Computed values

HSE06@PBE predicts that the (100) surface of rutile HfO2 (space group P42/mnm) (7.3 Å film) has a theoretical Eg^dir of 5.711 eV. As measured, bulk HfO2 (monoclinic, P21/c) has a smallest direct gap of 5.61 eV (powder, 300 K, diffuse reflectance).

r²SCAN+D3(BJ) gives a two-dimensional structure of ReWS4 (space group C2/m) (1 monolayer) an average nearest-neighbour interatomic distance of 2.387 Å, a vertical height h between the lowest and highest atoms of 3.228 Å, a unit-cell parameter a of 3.157 Å and a unit cell dimension b of 5.523 Å.

DFT (PBEsol) predicts that GaInCu2O4 (space group P-3m1) has a theoretical Eg^dir of 0.981 eV.

DFT (PBEsol) gives Zn substituting for Cu in Cs2CuNbSe4 (space group Fddd) (25% Zn) a net μ_spin per cell of 1 μB and a maximum local spin moment of 0.271 μB.

DFT (r2SCAN) predicts that a neutral germanium-on-palladium antisite defect in full-Heusler Pd2LiGe (32 atoms per supercell, pure elements as reference) (remark: doubtful) has a formation energy E_f of 1.3 eV.

PET-MAD-S 1.6 (machine-learned potential) predicts that the (11-20) surface of AlB2-type MgB2 (space group P6/mmm) (7.7 Å film) has a surface energy of 2.5 J m⁻².

RPBE predicts that Zn3STe2 (space group P3m1) has a theoretical width of the largest electronic gap close to EF of 0.615 eV and a theoretical E_gap (HOMO-LUMO) of 0.615 eV.

PET-OMat-S (machine-learned potential) gives the (001) face of cotunnite-type BaH2 (11.6 Å thick layer) a surface energy of 0.4 J m⁻².